DFT results

- Ca₂MgSi₂O₇ in P-42₁m, tetragonal: PBE0 ΔHf -3.09 eV atom⁻¹; vs experiment: formation enthalpy -3863 kJ/mol (akermanite, 298 K)
- CoPS₃ in C2/m, monoclinic: rev-vdW-DF2 local spin moment on Co 0.00 μ_B; vs experiment: ordered moment 3.4 μB (monoclinic layered van der Waals, for Co, neutron diffraction)
- B2 YRh in Pm-3m, cubic: DFT-PBE average volume per atom 20.2 Å³/atom; vs experiment: volume 19.77 Å³/atom (diffraction)
- Sr(N₃)₂ in Fddd, orthorhombic: DFT-HSE06 ΔHf -0.09 eV atom⁻¹; vs experiment: formation enthalpy 8.8 kJ/mol, or 0.013 eV/atom (298 K)
- monoclinic GeP: AM05 (remark: it relaxed far from the starting structure) average volume per atom 31.6 Å³/atom; vs experiment: volume 20.75 Å³/atom (90 K, diffraction)
- EuB₆ in Pm-3m, cubic: vdW-DF2 rigidity modulus μ of the isotropic aggregate 107 GPa, E_iso 259 GPa, isotropic Poisson's ratio 0.207, stiffness matrix element C11 410 GPa, stiffness matrix element C12 15.6 GPa, stiffness matrix element C13 15.6 GPa; vs experiment: C11 415 GPa (single crystal, 200 K, ultrasonic), C12 42 GPa (single crystal, 200 K, ultrasonic)
- MnSn2 in I4/mcm: HSE06, corrected for spin-orbit coupling ΔHf 0.03 eV atom⁻¹; vs experiment: formation enthalpy -27.4 kJ/mol (tetragonal, 298 K)
- Ba in Im-3m, cubic: LAK average volume per atom 68.6 Å³/atom; vs experiment: volume 63.44 Å³/atom (300 K, diffraction)
- chalcopyrite ZnSnAs2 in I-42d: DFT-HSE06 calculated energy gap 0.71 eV; vs experiment: band gap 0.7 eV
- InI in Cmcm, orthorhombic: HSE06, corrected for spin-orbit coupling ΔHf -0.51 eV atom⁻¹; vs experiment: formation enthalpy -116.3 kJ/mol, or -0.6027 eV/atom (298 K)
- Cu6Sn5 in C2/c: r2SCAN+rVV10 average volume per atom 17.4 Å³/atom; vs experiment: volume 17.78 Å³/atom (diffraction)
- YAu₂ in I4/mmm, tetragonal: DFT (LDA) unit-cell parameter a 3.647 Å, c-axis length 8.854 Å; vs experiment: a = 3.691, c = 8.959 Å (MoSi2 type)
- L21 Ru₂TiSn: DFT-r2SCAN unit-cell parameter a 6.260 Å
- L12 ScAl₃: revPBE stiffness matrix element C33 173 GPa, stiffness matrix element C44 67.3 GPa, stiffness matrix element C66 67.3 GPa
- CrP₄ in C2/c, monoclinic: DFT-r2SCAN (remark: in its own antiferromagnetic order) net spin moment 0.00 Bohr magnetons per atom
- perovskite GdScO₃: HSE06+D3 ΔHf -3.76 eV atom⁻¹
- LuPd3 in Pm-3m: DFT-HSE06 unit-cell parameter a 4.064 Å; vs experiment: a = 4.029 Å (diffraction)
- PbVO₃Cl in Pnma, orthorhombic: DFT-PBE calculated lowest direct bandgap 2.38 eV; vs experiment: band gap 2.25 eV (powder, diffuse reflectance)
- Ba2HgS5 in Pnma: r2SCAN-L average volume per atom 27.9 Å³/atom; vs experiment: volume 27.67 Å³/atom (293 K, diffraction)
- K₄Nb₂S₁₁ in Pca2₁, orthorhombic: DFT-PBEsol average volume per atom 25.5 Å³/atom; vs experiment: volume 25.87 Å³/atom (293 K, diffraction)
- KSbSe2 in P-1: DFT-PBE ΔHf -0.71 eV atom⁻¹
- MAX-phase V₂GeC: BEEF-vdW net spin moment 0.00 Bohr magnetons per atom
- Ca12Al14O33 in I-4: r2SCANh calculated lowest direct bandgap 2.98 eV; vs experiment: Ca12Al14O33 (C12A7, I-43d): band gap 7.0 eV
- TmFeO₃ in Pnma, orthorhombic: B3LYP (remark: of the electrons alone, at long wavelengths) index of refraction (n) 2.29, birefringence 0.0668